DFT results

We ran DFT-PBEsol on the neutral Zr vacancy (V_Zr) (4-fold site) in ordered Hf₀.₂₅Zr₀.₅Ti₀.₂₅O₂ (No. 82) (supercell of 24 atoms) (remark: doubtful: the moment doesn't fit the electron count, so bands are partly filled on this k-mesh) and found that its calculated maximum bandgap in the neighbourhood of the Fermi energy is 3.433 eV and its calculated energy gap between occupied and unoccupied states is 0.000 eV.
We ran DFT-PBEsol on the neutral N vacancy (V_N) (site 3 of 4) in Ge₃N₄ (trigermanium tetranitride) (No. 159) (supercell of 28 atoms) (remark: doubtful) and found that its calculated maximum bandgap in the neighbourhood of the Fermi energy is 0.569 eV.
We ran HSE06@PBE on MgZnAl4O8 (P1) and found that its calculated maximum bandgap in the neighbourhood of the Fermi energy is 5.079 eV and its calculated energy gap between occupied and unoccupied states is 5.079 eV.
When a S-on-As substitution (S_As) in zinc-blende aluminium arsenide (substitution level 1/16) is calculated with r2SCAN+D3(BJ), the calculated maximum bandgap in the neighbourhood of the Fermi energy is 1.763 eV and the calculated energy gap between occupied and unoccupied states is 0.000 eV. Experimentally, undoped AlAs (F-43m) has a band gap of 2.16 eV.
We ran DFT-HSE06 on 2H-silver gallate and found that its calculated maximum bandgap in the neighbourhood of the Fermi energy is 1.958 eV and its calculated energy gap between occupied and unoccupied states is 1.958 eV. Measurements on AgGaO2 (R-3m) find an optical gap of 2.4 eV (powder, optical onset).
We ran DFT (LDA) on a neutral Al-on-Ga antisite (next to 4 As) in Ga5AlP2As4 (R3) (24-atom cell) and found that its calculated maximum bandgap in the neighbourhood of the Fermi energy is 0.802 eV and its calculated energy gap between occupied and unoccupied states is 0.802 eV.
When neutral interstitial H (Hᵢ) in HfO₂ (hafnium(IV) oxide) (No. 29) (supercell of 24 atoms) is calculated with DFT-r2SCAN, the calculated maximum bandgap in the neighbourhood of the Fermi energy is 4.816 eV and the calculated energy gap between occupied and unoccupied states is 0.000 eV. Experiment gives undoped HfO2 (P21/c) a band gap of 5.9 eV.
When the neutral O vacancy (V_O) (site 4 of 5) in GeO₅SrTi (No. 14) (supercell of 32 atoms) is calculated with HSE06+D3(BJ)-ATM, the calculated maximum bandgap in the neighbourhood of the Fermi energy is 3.696 eV, the calculated energy gap between occupied and unoccupied states is 0.438 eV, the cell spin magnetic moment is 2 μB and the largest local spin magnetic moment μ_spin is 0.603 μB.
We ran r2SCANh on Mg2CdZnO4 (Pmm2) and found that its calculated maximum bandgap in the neighbourhood of the Fermi energy is 2.774 eV and its calculated energy gap between occupied and unoccupied states is 2.774 eV.
When a Cl-on-S substitution (Cl_S) in ordered GaSe₀.₅S₀.₅ (No. 187) (substitution level 1/8) is calculated with vdW-DF-cx (remark: doubtful: the moment doesn't fit the electron count, so bands are partly filled on this k-mesh), the calculated maximum bandgap in the neighbourhood of the Fermi energy is 0.419 eV and the calculated energy gap between occupied and unoccupied states is 0.000 eV.
When InGaS2 (P-3m1) (under +0.75% of biaxial strain in the (0001) plane) is calculated with HSE06@PBE, the calculated maximum bandgap in the neighbourhood of the Fermi energy is 1.662 eV and the calculated energy gap between occupied and unoccupied states is 1.662 eV.
We ran HSE06@PBE on a neutral Hf-on-Ge antisite (site 1 of 2) in HfZrGe2O8 (I-4) (24-atom cell) and found that its calculated maximum bandgap in the neighbourhood of the Fermi energy is 6.037 eV and its calculated energy gap between occupied and unoccupied states is 6.037 eV.
When the neutral S vacancy (V_S) (site 2 of 3) in ordered Sb₂S₁.₅Te₁.₅ (No. 8) (supercell of 30 atoms) is calculated with HSE06@PBE (remark: doubtful: the step to a band edge, which was taken from another method's bands, may not hold here), the calculated maximum bandgap in the neighbourhood of the Fermi energy is 0.279 eV and the calculated energy gap between occupied and unoccupied states is 0.279 eV.
When ordered In₀.₂₅Ga₀.₇₅Se (No. 156) is calculated with DFT-HSE06, the calculated maximum bandgap in the neighbourhood of the Fermi energy is 1.375 eV and the calculated energy gap between occupied and unoccupied states is 1.375 eV.
We ran HSE06@PBE on ordered Mg₀.₂₅Zn₀.₇₅S (No. 156) and found that its calculated maximum bandgap in the neighbourhood of the Fermi energy is 3.309 eV and its calculated energy gap between occupied and unoccupied states is 3.309 eV. Experimentally, Mg0.25Zn0.75S (alloy, P63mc) has a band gap of 3.95 eV (film, 300 K, optical transmission).
When a P-on-S substitution (P_S) in a sheet of ordered Hf₀.₅Ti₀.₅SSe (substitution level 1/12) is calculated with DFT-r2SCAN, the calculated maximum bandgap in the neighbourhood of the Fermi energy is 0.327 eV and the calculated energy gap between occupied and unoccupied states is 0.000 eV.